Within rVV10, hexagonal molybdenum ditelluride (+3.6% uniaxial strain along [1-100], other dimensions held) is found to have a hole mass (harmonic mean over directions) of 1.255 m_e, an energy relative to the unstrained cell of 11.23 meV/atom and a uniaxial stress, positive in tension of 3.627 GPa.
NiCuIn4 (I422) (on the lattice of AgCuIn4) was studied in DFT-PBEsol (remark: doubtful: the k-mesh, or the interpolation on it, may be too coarse), where its density of states within about 0.2 eV of the Fermi level equals 0.498 states/eV per atom.
Ba2ZrTiO6 (Pmm2) (started as Pmm2) was studied in DFT-PBEsol, where its computed band gap equals 2.4 eV. In experiments on Ba2ZrTiO6 (alloy, Pm-3m), the band gap is 3.3 eV (diffuse reflectance).
Within DFT-PBE, Li4SiCO6 (C2) is found to have a mean electron effective mass of 0.68 m_e.
diamond-cubic germanium was studied in DFT-r2SCAN, where its volume equals 23 Å³/atom. Measurements on it find a volume of 22.63 Å³/atom (298 K, diffraction).
Within DFT-PBE, rhombohedral ordered YSc0.5In0.5N2 (R3m, No. 160) (-3.6% biaxial strain in the (0001) plane, other dimensions held) is found to have a mean electron effective mass of 0.35 m_e.
Within PET-MAD-S 1.6+D3(BJ) (machine-learned potential), a sheet of ZrSn2S6 (-0.5% biaxial strain in its plane) is found to have an energy relative to the unstrained cell of 0.555 meV/atom and a mean in-plane stress, positive in tension of -0.461 N/m.
orthorhombic Hf3SrBa2O9 (Amm2, No. 38) (on the lattice of Ba2SrTi3O9) was studied in DFT-PBE, where its computed band gap equals 3.9 eV.
Pb2TiHfO6 (Amm2) (at 6 GPa) was studied in DFT-PBEsol, where its hole mass (harmonic mean over directions) equals 0.498 m_e.
ZrWO5 (I4mm) was studied in DFT-PBEsol, where its mean electron effective mass equals 0.42 m_e.
Within HSE06@PBE, monoclinic ordered Al0.25Ga0.75Te0.375Se0.375S0.25 (Pm, No. 6) (at 4.5 GPa) is found to have a computed smallest direct gap of 1.240 eV.
Within DFT (LDA), rhombohedral AlIn2LuO6 (R3, No. 146) is found to have a mean electron effective mass of 0.29 m_e.
cubic hafnium oxide (Fm-3m, No. 225) was studied in DFT-r2SCAN, where its volume equals 11 Å³/atom. In experiments on it, the volume is 11.15 Å³/atom (diffraction).
tetragonal Pt2YSi2 (I4/mmm, No. 139) was studied in DFT-PBEsol, where its density of states within about 0.2 eV of the Fermi level equals 0.583 states/eV per atom.
Within MACE-MPA-0 (machine-learned potential), a sheet of TiSe2 (on the lattice of SnSe2) is found to have a lowest optical phonon at the zone centre (negative if imaginary) of -55.05 cm⁻¹.
Within DFT-r2SCAN, wurtzite indium antimonide (P6_3mc, No. 186) (remark: without LO-TO splitting) is found to have a highest zone-center phonon frequency of 176 cm-1. Experiment gives InSb (F-43m) a highest zone-centre phonon of 184.8 cm⁻¹.